| Crystal | Symmetry | Method | Remark | Result | experimental value |
|---|---|---|---|---|---|
| DyO$_{2}$H$_{2}$Cl | P2$_{1}$/m, monoclinic | HSE06 | 4f levels left out | computed least direct gap 6.17 eV | - |
| B2 AgCl | - | HSE06 | - | computed least direct gap 3.58 eV | AgCl (Fm-3m): smallest direct gap 5.1 eV (roughly, at an unstated temperature, from the absorption edge) |
| SnLiF$_{3}$ | R3m, rhombohedral | HSE06 | - | computed least direct gap 5.21 eV | - |
| Na$_{2}$As$_{2}$SeS$_{3}$ | P1, triclinic | HSE06 | - | computed least direct gap 2.00 eV | - |
| CdGeN$_{2}$ | I$\bar{4}$2d, tetragonal | HSE06 | - | computed least direct gap 2.05 eV; density 6.81 g/cm³; energy above competing phases 72 meV/atom | - |
| cubic ZrCs$_{2}$I$_{6}$ | - | HSE06 | - | computed least direct gap 2.63 eV | - |
| CsCuCd2Se3 | Ama2 | HSE06 | - | computed least direct gap 0.74 eV | - |
| In$_{3}$P$_{2}$SI | Pmn2$_{1}$, orthorhombic | HSE06 | - | computed least direct gap 1.04 eV | - |
| CaThN2 | R-3m | HSE06 | - | computed least direct gap 2.23 eV; density 7.46 g/cm³; energy above competing phases 10 meV/atom | - |
| Th$_{2}$PON | P3m1, trigonal | HSE06 | - | computed least direct gap 2.18 eV | - |
| Cs2KAs | P63/mmc | HSE06 | - | computed least direct gap 0.87 eV | - |